{"compound": "monoclinic Co3NiSi8 (cobalt nickel silicide)", "space_group": "No. 12", "system": "+1.5% isotropic strain within the (100) plane", "method": "GFN1-xTB (tight binding)", "atomic volume [Å³/atom]": 14.1}
{"compound": "2H-silicon carbide", "space_group": "No. 186", "system": "wurtzite starting geometry", "method": "PBE", "atomic volume [Å³/atom]": 10.6, "experiment": "volume = 10.34 Å³/atom (diffraction)"}
{"compound": "orthorhombic YBa2Cu3O7 (yttrium barium copper oxide)", "space_group": "No. 47", "system": "-1% isotropic strain within the (001) plane", "method": "PET-MAD-S 1.6 (machine-learned potential)", "atomic volume [Å³/atom]": 13.1, "experiment": "unstrained YBa2Cu3O7 (Pmmm): volume = 13.25 Å³/atom (diffraction)"}
{"compound": "hexagonal Nb4P2O", "space_group": "No. 187", "method": "PBEsol", "atomic volume [Å³/atom]": 15.4}
{"compound": "L11 PdAg", "method": "MACE-MPA-0 (machine-learned potential)", "atomic volume [Å³/atom]": 16.5}
{"compound": "tetragonal PtCd2Zn intermetallic", "space_group": "No. 123", "system": "-1% [001] uniaxial strain", "method": "optB88-vdW", "atomic volume [Å³/atom]": 18.6}
{"compound": "WMoN2", "space_group": "C2/m", "system": "+0.5% uniaxial strain along [010]", "method": "MACE-MPA-0 (machine-learned potential)", "atomic volume [Å³/atom]": 10.0}
{"compound": "half-Heusler MgAuSn", "space_group": "F-43m", "system": "at 1.5 GPa", "method": "PBE+D3(BJ)", "atomic volume [Å³/atom]": 22.0, "experiment": "MgAuSn (F-43m) at ambient pressure: volume = 21.95 Å³/atom (diffraction)"}
{"compound": "rhombohedral Cd3InGaO6 (cadmium indium gallium oxide)", "space_group": "No. 160", "method": "SevenNet-l3i5 (machine-learned potential)", "atomic volume [Å³/atom]": 14.9}
{"compound": "orthorhombic CoNi2Pd intermetallic", "space_group": "No. 65", "method": "EAM (force field)", "atomic volume [Å³/atom]": 12.1}
{"compound": "hexagonal TiAl (titanium aluminide)", "space_group": "No. 187", "system": "-1% isotropic strain within the (0001) plane", "method": "PET-OMat-S (machine-learned potential)", "atomic volume [Å³/atom]": 16.4}
{"compound": "orthorhombic YScBN3", "space_group": "No. 44", "method": "PBEsol", "atomic volume [Å³/atom]": 11.6}